DFT results

CoPdSi4 (space group R-3m) | PBEsol | DOS within ~0.2 eV of EF: 0.176 states/eV per atom | Voigt–Reuss–Hill shear modulus: 51.13 GPa | aggregate Young's modulus Y (VRH): 139.1 GPa | elastic tensor component C11: 245.6 GPa | elastic tensor component C12: 116.5 GPa | elastic tensor component C13: 130.8 GPa
Mo6IrPt (space group Pm-3, No. 200) | r2SCAN+rVV10 (remark: doubtful: it includes the strain energy of another functional's geometry) | E_f: -0.1 eV per atom
AgCdInS3 (space group Cm, No. 8) | r²SCAN (remark: without LO-TO splitting) | highest optical phonon frequency at Γ: 335 cm⁻¹
AsTaO4 (space group Cm) | HSE06 | E_f: -2.1 eV per atom
MnP-type WP (space group Pnma) | PBEsol | volume per atom: 14 Å^3/atom; vs expt.: volume 14.39 Å³/atom (diffraction)
LaIrIn2 (space group Cmcm, No. 63) | HSE06 | theoretical band gap: 0.0 eV
TaGeSi (space group C2/m, No. 12) | OFR2 (remark: doubtful: it includes the strain energy of another functional's geometry) | E_f: -0.2 eV per atom
BiTeCl (space group P63mc) | PBEsol+D3 | theoretical band gap: 1.1 eV; vs expt.: band gap 0.77 eV (an absorption edge that doping may raise slightly, at 5 K, by infrared transmission, on thin flakes)
Ag2HfWO6 (space group R-3) | HSE06 | theoretical band gap: 3.1 eV
Zr6PtSi2 (space group P-62m, No. 189) | r²SCAN | volume per atom: 20 Å^3/atom
BaBO3 (space group P1, No. 1) | AM05 (remark: doubtful) | hole eff. mass (directional harmonic avg.): 3.592 mₑ
Hf2CoCuGe2 (space group P3m1) | r²SCAN | unit cell dimension a: 4.090 Å | lattice parameter c: 6.482 Å | theoretical density: 11.05 g/cm³ | mean nearest-neighbour (NN) spacing: 2.497 Å
CuAsS2 (space group Pnma, No. 62) | r2SCAN+D3(BJ) (remark: doubtful: it includes the strain energy of another functional's geometry) | E_f: -0.3 eV per atom
NbRu3 (space group P63/mmc), on the lattice of VRu3 | HSEsol+SOC | theoretical band gap: 0.0 eV; vs expt.: unstrained NbRu3 (phase not stated): band gap 0 eV (a metal, no gap)
CaSbS2Br (space group C2/m) | DD-RSH-CAM | theoretical band gap: 2.6 eV
BaHfPb2O6 (space group P4mm, No. 99) | HSE06 (remark: without LO-TO splitting) | highest optical phonon frequency at Γ: 709 cm⁻¹
ε1-copper germanide | r²SCAN | maximum distance from Cu to its first-shell neighbors: 2.665 Å
elpasolite Rb2NaAlF6 (space group Fm-3m, No. 225) | PBEsol | lowest optical-branch frequency at the BZ center (negative for an imaginary mode): 94.94 cm⁻¹ | average κL at room temperature: 2.166 W m⁻¹ K⁻¹ | Tr(κL)/3 at room temperature with zero isotopic mass variance: 2.171 W m⁻¹ K⁻¹
ordered Cd0.2Zn0.8Se (space group R3m, No. 160), -0.75% (0001) biaxial strain | revM11 (remark: doubtful: the k-mesh, or the interpolation on it, may be too coarse) | theoretical band gap: 7.6 eV; vs expt.: Cd0.2Zn0.8Se (alloy, zincblende, F-43m): band gap 2.37 eV (film, 300 K, spectroscopic ellipsometry)
Al3N2P (space group I-4m2) | PET-OMAD-S (machine-learned potential) | Voigt–Reuss–Hill shear modulus: 67.36 GPa | aggregate Young's modulus Y (VRH): 174.7 GPa | elastic tensor component C11: 226.1 GPa | elastic tensor component C12: 83.57 GPa | elastic tensor component C13: 119.3 GPa | elastic tensor component C33: 192.6 GPa
lithium oxide (space group Pnma, No. 62), under uniaxial strain of +0.8% in the [100] direction | r²SCAN | σ (uniaxial, tension positive): 1.233 GPa
BaSbAsO6 (space group P312) | SevenNet-l3i5+D3(BJ) (machine-learned potential) (remark: without LO-TO splitting) | highest optical phonon frequency at Γ: 678 cm⁻¹
LuIr (space group P63/mmc, No. 194), under uniaxial strain of +2.4% in the [0001] direction | HSE12s | volume per atom: 21 Å^3/atom; vs expt.: unstrained LuIr (Pm-3m): volume 18.46 Å³/atom (diffraction)
A15 V3Sb (space group Pm-3n) | SevenNet-0 (machine-learned potential) (remark: without LO-TO splitting) | highest optical phonon frequency at Γ: 212 cm⁻¹
Cu3PtNi2 (space group P3m1, No. 156) | HSEsol | net spin moment: 0.3 μ_B/atom
TaSi (space group I41md, No. 109) | RPA@r2SCAN | E_f: -0.1 eV per atom
CsZn4P3 (space group R-3m, No. 166) | TASK | theoretical min. direct gap: 1.407 eV
Hf3ZrO2S2 (space group P3m1, No. 156) | MACE-MPA-0 (machine-learned potential) | bulk modulus: 180 GPa
MgV2Cl6 (space group C2/m) | HISS (remark: not the ground state) | theoretical band gap: 5.3 eV
ordered ZnTe0.25Se0.75 (space group P-43m, No. 215) | r²SCAN | volume per atom: 24 Å^3/atom
Sr2SiO4 (space group I4/mmm) | LAK | E_f: -3.0 eV per atom; vs expt.: Sr2SiO4 (phase not stated): formation enthalpy -549.99 kcal/mol, or -3.4071 eV/atom (298 K)
CdCuOS (space group P4/nmm, No. 129), -1.5% (100) biaxial strain | optB88-vdW | DOS within ~0.2 eV of EF: 0.366 states/eV per atom | average in-plane normal stress (+ tensile, − compressive): -0.833 GPa